Q: What does HSE06 give for hexagonal BaIr2 (P6/mmm)?
A: The computed energy band gap is 0.0 eV.

Q: What does r2SCAN+rVV10 give for monoclinic Th2CBr3 (C2/m)?
A: The convex hull distance ΔE_hull is 4 meV/atom, the crystal binding energy relative to isolated atoms is 5.67 eV atom⁻¹, the mass density is 7.00 g/cm³ and the formation energy with SOC is -1.518 eV atom⁻¹.

Q: What does r²SCAN give for NaH2As3O9 (P-1)?
A: The cell volume per atom is 12 Å^3/atom.
As measured, it has a volume of 11.56 Å³/atom (diffraction).

Q: What does r²SCAN give for monoclinic Li4CuOsO6 (C2)?
A: The net magnetization is 0.1 μ_B/atom.

Q: What does r²SCAN give for orthorhombic MgZrIn (Amm2)?
A: The average Bader charge of Mg is 1.22 e, the average Bader charge of Zr is 0.38 e and the average Bader charge of In is -1.61 e.

Task: estimate the r2SCAN+U result for tetragonal FeVSbO6 (P42nm).
Answer: effective mass of electrons 8.50 m₀

Q: What does r2SCAN+rVV10 give for monoclinic CrTa2Te2Se4 (Pc) (remark: metallic, and in good metals electrons carry most of the heat)?
A: The bulk modulus divided by modulus of rigidity is 1.90, the longitudinal sound velocity vL is 2.99 km/s, the transverse sound velocity is 1.66 km/s, the average acoustic velocity is 1.85 km/s, the Debye temperature is 192 K and the minimum lattice thermal conductivity κ_min is 0.43 W m-1 K-1.

Task: estimate the r2SCAN+U result for monoclinic Na2CePuBr8 (P2/m).
Answer: ΔHf -2.0 eV atom⁻¹

Task: estimate the r²SCAN result for orthorhombic Fe3Zn5 (Cmmm).
Answer: Fe–Fe nearest-neighbor distance 2.54 angstrom, Zn–Zn nearest-neighbor distance 2.58 angstrom and minimum Fe–Zn interatomic distance 2.60 angstrom

Task: estimate the r²SCAN result for monoclinic Ta2V4C3As3 (C2/c).
Answer: D(EF) 0.46 per eV per atom

Q: What does r2SCAN+rVV10 give for trigonal RbK5Bi2 (P3m1)?
A: The ΔHf is -0.5 eV atom⁻¹.

Q: What does r2SCAN shifted to the HSE06 gap give for Ag2TeO3 (P21/c)?
A: The 589 nm refractive index for polarization 36° off the c-axis is 2.27, the refractive index n along [010] at λ = 589 nm is 2.33 and the index of refraction at 589 nm along a principal axis tilted 33° from a is 2.34.

Q: What does r²SCAN give for trigonal SrAgAu2Al2 (P-3m1)?
A: The colour parameter L* is 83, the a* (CIELAB colour) is 1, the CIELAB yellow-blue coordinate b* is 10 and the colour coordinate C* (CIELAB) is 10.

Q: What does r²SCAN give for hexagonal Y3RuIn3Ge2 (P-62m)?
A: The average Bader charge of Y is 1.63 e, the average Bader charge of Ru is -1.38 e, the average Bader charge of In is -0.09 e and the average Bader charge of Ge is -1.63 e.

Task: estimate the r²SCAN result for ZrCo3B2 (R-3m).
Answer: shear modulus G 152 GPa, E 383 GPa, Poisson ratio (ν) 0.26, mass density 7.98 g/cm³, bulk modulus B 262 GPa and universal anisotropy factor AU 0.20

Task: estimate the r2SCAN+rVV10 result for tetragonal K2ReI2Cl4 (I4/mmm).
Answer: net magnetization 0.0 μ_B/atom